Calculated properties

The (11-20) surface of Ti2CN (R-3m) (6.1 Å film) was studied in PBE, where its work function equals 3.7 eV.
Within PBE+D3(BJ), a (11-20)-oriented trigonal Al2GaP2As surface (No. 156) (3.9 Å slab) is found to have an electron affinity of 3.8 eV.
Within PBEsol, rutile-type iridium dioxide is found to have a lattice constant a of 4.486 Å and a lattice constant c of 3.164 Å. When it is measured, a = 4.498, c = 3.154 Å (tetragonal).
Within PBEsol, a two-dimensional (2D) nanosheet of bismuth trichloride is found to have a theoretical band gap of 3.4 eV.
a (110)-oriented orthorhombic PdNiZn2 surface (No. 47) (8.6 Å slab) was studied in PBE, where its surface energy equals 1.2 J/m2.
Within PBE, a (11-20)-oriented rhombohedral CdHgZn3S5 surface (No. 160) (7.8 Å slab) is found to have an electron affinity of 4.2 eV.
Within WC, Sb substituting for Ge (site 1 of 5) in Ge5SiN8 (Pm) (1 in 10) is found to have a theoretical widest gap near the Fermi level of 1.515 eV and a theoretical gap between filled and empty levels of 0.000 eV.
Within SevenNet-0 (machine-learned potential), monoclinic Sc3Al2InN6 (No. 8) is found to have a shear modulus (Hill average) of 110.5 GPa, a Young's modulus (Hill average) of 283.3 GPa, a highest zone-centre vibration of the computed cell of 709.5 cm⁻¹, an energy of mixing from ScInN2 and ScAlN2 in the Cm structure of 4.995 meV/atom, a Poisson's ratio (Hill average) of 0.282 and a longitudinal speed of sound in a polycrystal of 8.542 km/s.
a (001)-oriented orthorhombic perovskite lanthanum scandate surface (8.5 Å slab) was studied in PBEsol, where its electron affinity equals 2.1 eV.
Within PBEsol, tetragonal TiVCo4Sn2 (No. 123) is found to have a density of states within about 0.4 eV of the Fermi level of 0.909 states/eV per atom, a spin polarisation near the Fermi level of 4.67 %, a largest spin moment on one atom of 0.995 μB and an energy of mixing from VCo2Sn and TiCo2Sn in the Fm-3m structure of 0.030 meV/atom.
a (110)-oriented tetragonal LGSe surface (No. 122) (10.4 Å slab) was studied in r²SCAN, where its theoretical smallest direct gap equals 2.832 eV. When bulk LiGaSe2 (I-42d) is measured, the band gap is 3.4 eV (powder, optical band gap).
Within r²SCAN, a (110)-oriented zincblende aluminium phosphide surface (No. 216) (5.8 Å slab) is found to have an ionization potential of 5.8 eV.
Within PBEsol, a (100)-oriented monoclinic GeSiN2O surface (No. 4) (14.4 Å slab) is found to have an ionization potential of 6.8 eV.
Within PBE, neutral H at an interstitial site (H_i) in A15 trimolybdenum silicide (32-atom host supercell, Si-rich regime) is found to have a formation energy of 1.1 eV.
Si substituting for Ga in InGaS3 (R3c) (1 in 8) was studied in AM05, where its theoretical widest gap near the Fermi level equals 0.278 eV and its theoretical gap between filled and empty levels equals 0.000 eV. In experiments on undoped InGaS3 (P61), the band gap is 2.73 eV (imaging spectroscopic ellipsometry).
a (010)-oriented orthorhombic Ga2AlAsSb2 surface (No. 44) (8.6 Å slab) was studied in LAK, where its electron affinity equals 3.8 eV.